First-principles data

Compound & Symmetry & System & Theory & Remark & Result & experiment \\
\hline
GaSe (gallium selenide) & P$\bar{6}$m2 & two-dimensional crystal, layer count 1 & revPBE+D3(BJ) & - & ionisation energy 5.76 eV & GaSe (P-6m2): ionisation energy = 5.4 eV (ultraviolet photoemission in ultrahigh vacuum) \\
NiCu$_3$ & Pmmm & - & DFT (PBE) & - & Fermi velocity averaged over the Fermi surface 5.014 10⁵ m/s & - \\
Ge$_2$Sn & P3m1 & - & DFT (PBE) & doubtful & density of states N(E) averaged over approximately E$_F$ ± 0.4 eV 0.096 states/eV per atom & - \\
(11$\bar{2}$0)-oriented AgCuCl$_2$ surface & P3m1 & film 3.9 angstroms in thickness & DFT (PBE) & - & mean NN distance 2.278 Å; film thickness (nucleus to nucleus) 2.651 Å; minimum distance between any two atoms 2.203 Å & - \\
orthorhombic copper cadmium germanium sulfide & - & - & DFT (PBEsol) & - & theoretical largest gap near E$_F$ 0.426 eV; theoretical E$_{LUMO}$ − E$_{HOMO}$ 0.426 eV & band gap = 2.05 eV (orthorhombic wurtzite-like, quoted from earlier experiment) \\
NaLiNb$_2$O$_6$ & R3 & neutral O vacancy (4-fold site), 40-atom host supercell & DFT (PBEsol) & - & average outward displacement of the defect's nearest neighbors 0.033 Å; max. displacement of host atoms 0.146 Å & - \\
ZnCdCl$_3$Br & P3m1 & - & PBE+D3(BJ) & - & unit-cell edge length a 3.745 Å; lattice constant c 11.93 Å; D$_{calc}$ 4.173 g/cc; mean NN distance 2.594 Å; avg. distance from Cd to its 6 NNs 2.632 Å; avg. distance from Zn to its 6 NNs 2.573 Å & - \\
Hf$_2$SnGeO$_8$ & Immm & - & HSE06@PBE & - & theoretical VBM–CBM gap 4.00 eV & - \\
CrSi$_2$ (chromium disilicide) & I4/mmm & - & DFT (PBE) & - & density of states N(E) averaged over approximately E$_F$ ± 0.4 eV 0.153 states/eV per atom & - \\
GeSb$_2$Se$_2$Te$_2$ & R3m & two-dimensional crystal, layer count 1 & hybrid DFT (HSE06) & doubtful & ionisation energy 4.89 eV & - \\
Pt$_2$PdNiSi$_4$ & Pm & Fe on the Ni site, on 1 of 4 sublattice sites & MACE-MPA-0 (machine-learned potential) & - & substitution energy 0.12 eV & - \\
CsKTl2O2 & P-1 & - & DFT (PBEsol) & - & theoretical VBM–CBM gap 1.26 eV & - \\
TiAl$_2$ & - & thin (010)-oriented layer, approximately 12 Å thick, with Ir on the outermost Al sites & DFT (PBEsol) & - & density of states N(E) averaged over approximately E$_F$ ± 0.2 eV 0.716 states/eV per atom & - \\
GaAlP$_2$ & Pm & neutral Ga vacancy (site 3 of 3), 24-atom host supercell & DFT (PBE) & doubtful: the moment doesn't fit the electron count, so bands are partly filled on this k-mesh & total spin moment m$_s$ of the cell 0.628 μ_B; largest on-site spin moment 0.342 μ_B & - \\
Rb4Au7Sn2 & R-3m & - & DFT (r2SCAN) & - & D$_{calc}$ 8.202 g/cc; mean NN distance 2.939 Å; unit-cell edge length a 6.858 Å; lattice constant c 29.20 Å; avg. distance from Rb to its 17 NNs 3.927 Å & a = 6.801, c = 29.09 Å (diffraction) \\
MnP-type NiSi & Pnma & (001) surface, 8.3 Å film & RPBE & - & electron work function 4.15 eV & NiSi (Pnma): work function = 4.82 eV \\
Zr$_3$Si$_3$N$_8$ & R3 & neutral native N interstitial, pure-element reservoirs, 28-atom supercell & DFT (r2SCAN) & - & E$_f$ 2.94 eV & - \\
Zr2Fe & I4/mcm & (101) surface, 10.4 Å film & DFT (r2SCAN) & - & mean NN distance 2.557 Å; film thickness (nucleus to nucleus) 8.921 Å; minimum distance between any two atoms 2.499 Å & - \\
La$_5$Sn$_3$I & P6$_3$/mcm & - & DFT (PBEsol) & - & average volume per atom 31.3 Å^3/atom & volume = 31.45 Å³/atom (diffraction) \\
SnSi$_3$C$_4$ & P3m1 & neutral Si vacancy (site 2 of 3), (0001) biaxial strain ε = -1.5% (indexed on the ordered crystal's axes), 32 atoms per cell, elemental reference states & DFT (r2SCAN) & - & E$_f$ 7.44 eV & - \\
griceite (lithium fluoride) & - & - & GW (G0W0 from PBE) & - & theoretical VBM–CBM gap 13.59 eV & band gap = 13.6 eV (NaCl structure) \\
BaYCu2O5 & P4/mmm & neutral Cu vacancy, 36-atom cell & DFT (PBE) & - & average outward displacement of the defect's nearest neighbors 0.131 Å; max. displacement of host atoms 0.212 Å & - \\
trigonal antimony triiodide & - & two-dimensional crystal, 2-layer slab & DFT (LDA) & - & ionisation energy 6.04 eV & - \\
HfRu$_2$IrO$_8$ & Immm & - & DFT (r2SCAN) & - & density of states N(E) averaged over approximately E$_F$ ± 0.4 eV 0.581 states/eV per atom & - \\